First-principles data

Task: estimate the PBE result for an atomically thin sheet of SnGeSe2 (uniaxial ε = +1% along the shortest lattice translation) (remark: without LO-TO splitting).
Answer: maximum zone-center phonon frequency (no LO-TO splitting) 219 cm⁻¹

Task: estimate the PBE result for tetragonal GeBiSbSe4 (No. 119).
Answer: mean atomic volume 27.7 Å3/atom

Task: estimate the WC result for orthorhombic Zn5S3SeTe (No. 44) (remark: doubtful).
Answer: directionally averaged hole effective mass (harmonic mean) 0.478 mₑ

Q: What does GFN1-xTB (tight binding) give for zinc-blende AlAs (F-43m) (+0.75% biaxial strain in the (001) plane)?
A: The E_strain is 0.519 meV atom⁻¹ and the avg. in-plane stress (+ = tension) is 0.532 GPa.

Task: estimate the PBE result for trigonal AlNO4 (No. 152).
Answer: electron effective mass 0.58 mₑ

Task: estimate the PBEsol result for rock-salt LiCl (+3% (110) biaxial strain).
Answer: total (electronic + ionic) dielectric constant 14.9
When unstrained LiCl (NaCl type, Fm-3m) is measured, the static permittivity is 12 (infrared reflectivity oscillator fit).

Q: What does PBE give for hexagonal Ir3Ga (No. 194)?
A: The mass density is 18.38 g/cm³, the average nearest-neighbor distance ⟨dNN⟩ is 2.712 Å, the lattice parameter a is 5.543 Å, the unit cell dimension c is 4.390 Å and the average distance from the Ir site to its 12 nearest neighbors is 2.745 Å.

Q: What does PET-OMat-S+D3(BJ) (machine-learned potential) give for hexagonal W2SSe3 (No. 187) (P-6m2-type order, 15% pairs of dissimilar atoms)?
A: The mean atomic volume is 19.4 Å3/atom.

Task: estimate the LDA result for HgMnTe2 (P-3m1) (remark: doubtful: it relaxed to a cell whose proportions differ from the given one's by over 8%; without LO-TO splitting).
Answer: maximum zone-center phonon frequency (no LO-TO splitting) 242 cm⁻¹

Task: estimate the r2SCAN result for tetragonal IrCo2NiPt4 (No. 123).
Answer: magnetic moment per atom 0.75 Bohr magnetons per atom

Q: What does WC give for rock-salt AgBr (No. 225)?
A: The computed bandgap energy is 0.47 eV.
Experimentally, it has a band gap of 2.5 eV (powder, UV-vis diffuse reflectance).

Q: What does MACE-MPA-0 (machine-learned potential) give for GaBAsSb (Pmm2) (remark: doubtful: it relaxed to a cell whose proportions differ from the given one's by over 8%)?
A: The mean atomic volume is 20.5 Å3/atom.

Q: What does PBEsol give for tetragonal Mg5Se4Te (No. 119)?
A: The mass density is 3.414 g/cm³, the average nearest-neighbor distance ⟨dNN⟩ is 2.598 Å, the lattice parameter a is 4.280 Å, the unit cell dimension c is 30.01 Å and the average distance from the Mg site to its 4 nearest neighbors is 2.615 Å.

Task: estimate the PBEsol result for LiNbO3-type ZnGeO3 (R3c).
Answer: directionally averaged hole effective mass (harmonic mean) 2.474 mₑ

Q: What does PBEsol give for rhombohedral NaClF2 (No. 166)?
A: The formation energy per atom is -1.54 eV atom⁻¹.

Task: estimate the LDA (VWN) result for rutile MoO2 (P42/mnm).
Answer: average DOS within approximately ±0.2 eV of the Fermi level 1.131 states/eV per atom and largest atomic spin magnetic moment 0.000 μ_B